First-principles data

Te impurity in Si (thickness 3 µm, doping 1.5e15 cm⁻³) by VASP (PBE, one k-point) => last level's depth under the conduction edge 0.382 eV, log10 of the dark current -16.7 A/cm²
co-doped h-BN under an applied strain of (0, +1)% with C on B sites (-1,0), (0,0), (1,0), (1,1) and N sites (-1,-1), (0,-1), (1,0) plus Be on B site (0,1) by our DFT code (PBE) => zero-phonon line 2.540 eV, Huang-Rhys factor S 0.615, radiative lifetime 2.74 ns, triplet above the ground state 2.31 eV
AlLaF6(11-20) surface in R-3 by r2SCAN+rVV10 => ionization energy 9.54 eV
CdI in C2/m by DD-r2SCANH with spin-orbit coupling => theoretical band gap 3.31 eV
Cu6Th2Ba(0001) surface in P6/mmm, alternative termination by r2SCAN meta-GGA => surface energy 0.89 J/m²
NiSm2Sb4 in P-4m2 by r2SCAN meta-GGA (remark: 4f moments left out) => magnetic moment 0.00 μB per atom
Ga-doped GeSi (5% Si, [Ga] = 10^19.9 cm⁻³) grown at 850 °C by HSE (25% exact exchange in Si, 33% in Ge) defect energies with mass action (remark: an upper limit) => log10 of the compensating charge per cm³ 12
Ge(111) with mixed F/I/OLi termination (1/3 ML each) under −2% strain by GGA-PBEsol (remark: counted from the hydrogen-terminated face) => added surface stress -0.440 N/m
BeLa2BaO5 in I4/mcm by r2SCAN meta-GGA => volume 14.0 Å³ per atom; vs experimental value: BeLa2BaO5 (P21/c): volume 14.01 Å³/atom (diffraction)
cubic GaN doped with magnesium to a concentration of 10^15 cm⁻³ and annealed at 800 °C after growth at 800 °C, anion share 1 and a hydrogen pressure of 10^−1 bar by our DFT code (r2SCAN) (remark: hydrogen from H2 or its compound with the anion, whichever gives it the lower chemical potential) => Fermi level at 300 K 0.297 eV, acceptor level 0.127 eV
ZnCuScP2 in P3m1 by HSE06 hybrid DFT => theoretical least direct gap 1.07 eV
wurtzite LaN by r2SCAN meta-GGA => theoretical band gap 1.45 eV
SrAuBi in P4/nmm by r2SCAN+rVV10 => magnetic moment 0.00 μB per atom
cubic Laves phase Ir2La by r2SCAN meta-GGA => volume 19.0 Å³ per atom; vs experimental value: volume 18.92 Å³/atom (diffraction)
TiZr2HgS6 in P-3m1 by r2SCAN meta-GGA => volume 23.4 Å³ per atom
Rh2BaP2(001) surface in I4/mmm, alternative termination by GGA-PBE => surface energy 0.72 J/m²